With HSE06, we obtain for Sr$_4$RhAg$_3$ (R$\bar{3}$m) a computed E$_{gap}$ of 0.00 eV. Calculations on cubic K2SnCl6 (Fm-3m) with SCAN yield a computed E$_{gap}$ of 2.90 eV. With DD-RSH-CAM, we obtain for C$_4$H$_6$Cl$_{10}$Si$_4$ (P$\bar{1}$) a computed E$_{gap}$ of 8.51 eV. Experiment gives Sr2VO4 (I4/mmm) a band gap of 0.2 eV (film, optical conductivity). With HSE06, we obtain for Sr$_2$VO$_4$ (I4/mmm) (in the Sr$_2$SiO$_4$ lattice) a computed E$_{gap}$ of 0.00 eV. With rMS-RPBEl, we obtain for Pb$_2$SnS$_3$ (Pmmn) (under biaxial strain of +1% in the (001) plane) a computed E$_{gap}$ of 0.86 eV. Measurements on unstrained WC (P-6m2) find a band gap of 0 eV (a metal, no gap). Calculations on hexagonal WC (P-6m2) (+1.5% uniaxial strain along [11-20]) with HSE06 yield a computed E$_{gap}$ of 0.00 eV. With r²SCAN, we obtain for Fe$_2$Pd$_6$Au (Fmmm) (↑↓↑↓ spin stacking of (100) planes) a computed E$_{gap}$ of 0.00 eV. Calculations on MgCdPbSnTe4 (P2/m) (on the lattice of MgZnPbSnTe4) with HSE06 yield a computed E$_{gap}$ of 0.00 eV. With LDA, we obtain for CuVF$_6$ (R$\bar{3}$) a computed E$_{gap}$ of 0.36 eV. Calculations on PdCu2Te6 (P-31m) (+1.5% biaxial strain in the (0001) plane) with PBEsol yield a computed E$_{gap}$ of 0.00 eV. Calculations on Al$_2$Ga$_3$N$_3$As$_2$ (C2) with PBEsol+D3 yield a computed E$_{gap}$ of 1.12 eV. Calculations on Ga$_3$In$_4$As$_4$Sb$_3$ (R3m) with HSE06 yield a computed E$_{gap}$ of 0.41 eV.